DFT results

[DFT (PBEsol)] ferroelectric LiNbO₃, (0001) in-plane biaxial strain of -0.5%: computed band-gap energy = 3.48 eV; vs expt.: unstrained LiNbO3 (R3c): optical gap 3.78 eV (single crystal, indirect, non-reduced crystal, optical absorption)
[r2SCAN+rVV10+SOC] orthorhombic Sr₂PtAuZn₂Si₄ in #21: computed band-gap energy = 0.00 eV
[hybrid DFT (HSE06)] orthorhombic CaPdO₃ in #63: computed band-gap energy = 2.44 eV
[r2SCAN+D4] tetragonal LiLa₂AuO₂Se₂ in #115: computed band-gap energy = 1.63 eV
[hybrid DFT (HSE06)] orthorhombic Pb₄SnS₃Se₂ in #44, (100) in-plane biaxial strain of -3% (remark: doubtful: so small a gap may close between the k-points): computed band-gap energy = 0.10 eV
[GW (G₀W₀@HSE06)] orthorhombic ordered Sc₀.₆₂₅Ga₀.₃₇₅N in #47, with the lattice vectors of Sc₅In₃N₈: computed band-gap energy = 1.94 eV
[DFT (r2SCAN)] tetragonal ordered Ge₀.₂₅Si₀.₇₅C in #115, ε_[001] = -1.5%, uniaxial: computed band-gap energy = 1.77 eV
[LDA (VWN)] rhombohedral Sr₂LaBiO₆ in #148, with the lattice vectors of Ca₂LaBiO₆: computed band-gap energy = 2.68 eV
[vdW-DF-cx] cubic Cu₃Si in #221: computed band-gap energy = 0.00 eV
[HSEsol] tetragonal CsLiMnTe₂ in #119, (001) in-plane biaxial strain of +1.6% (remark: not the ground state): computed band-gap energy = 2.02 eV
[r2SCAN+D3(BJ)] monoclinic Sn₃PtS₄Se₂Te₂ in #8: computed band-gap energy = 0.63 eV
[hybrid DFT (HSE06)] TaIrGe in F-43m, +2% biaxial strain in the (110) plane: computed band-gap energy = 1.55 eV; vs expt.: unstrained TaIrGe (cubic half-Heusler (LiAlSi-type), F-43m): band gap 1.64 eV (ceramic, 300 K, UV-vis diffuse reflectance)
[DD-r2SCANH] rhombohedral InGaY₂N₄ in #160, under uniaxial strain of +3.6% in the [11-20] direction, other dimensions fixed: computed band-gap energy = 1.74 eV
[hybrid DFT (HSE06)] Ge2SiN4 in Fd-3m, +1% biaxial strain in the (111) plane: computed band-gap energy = 2.90 eV
[DFT-LDA] full-Heusler Ba₂AuSb: computed band-gap energy = 0.48 eV
[hybrid DFT (HSE06)] monoclinic Ca₂ScWO₆ in #12: computed band-gap energy = 0.00 eV